Simulation summary

HSE run on La2GaAl5 (space group Amm2), (010) surface, 9.9 Å film (remark: doubtful) finished: density of states within about 0.2 eV of the Fermi level = 0.445 states/eV per atom
r²SCAN run on MoNb(311) slab (space group Fd-3m), film thickness 7.7 Å finished: surface energy = 3.09 J/m2
GGA-PBEsol run on AgAl(001) slab (space group Pmmn), film thickness 14.2 Å finished: surface energy = 1.53 J/m2
GGA-PBEsol run on AgCNS (space group Pnnm), Cd substituting for Ag, 1 in 8 (remark: doubtful: the moment doesn't fit the electron count, so bands are partly filled on this k-mesh) finished: net spin moment of the cell = 0.776 μB, largest spin moment on one atom = 0.136 μB
SevenNet-0 (machine-learned potential) run on Cl2O5Sb4 (space group P21/c), point defect Br_Cl, 1-in-8 replacement finished: substitution energy = 0.20 eV
GGA-PBEsol run on N5PSr4Ta2 (space group C2/c), well-separated dopants finished: theoretical widest gap near the Fermi level = 1.939 eV, theoretical gap between filled and empty levels = 1.939 eV
PET-OMat-S (machine-learned potential) run on C7Ta4V3 (space group R-3m) finished: shear modulus (Hill average) = 184.2 GPa, Young's modulus (Hill average) = 457.2 GPa, elastic constant C11 = 532.9 GPa, elastic constant C12 = 173.3 GPa, elastic constant C13 = 183.7 GPa, elastic constant C33 = 499.7 GPa
GGA-PBEsol run on SSeSnZn, point defect Cd_Zn in a sheet, 1-in-9 replacement (remark: doubtful) finished: electron affinity = 3.97 eV
MACE-MPA-0 (machine-learned potential) run on InBi (space group F-43m) finished: volume = 39.2 Å³/atom [measured: InBi (P4/nmm): volume = 29.88 Å³/atom (diffraction)]
PET-OMat-S (machine-learned potential) run on Ag11Sr3 (space group C2/m), point defect La_Sr (16-fold site), 1-in-6 replacement finished: substitution energy = -0.11 eV
r²SCAN run on Cd4S4Se3Zn3 (space group R3m), point defect P_S (site 3 of 4), 1-in-12 replacement (remark: doubtful: the moment doesn't fit the electron count, so bands are partly filled on this k-mesh) finished: net spin moment of the cell = 0.750 μB, largest spin moment on one atom = 0.206 μB
HSE run on VHf2TaC4 (space group R-3m), (11-20) surface, 7.9 Å film (remark: doubtful: it includes the strain energy of another functional's geometry) finished: surface energy = 3.42 J/m2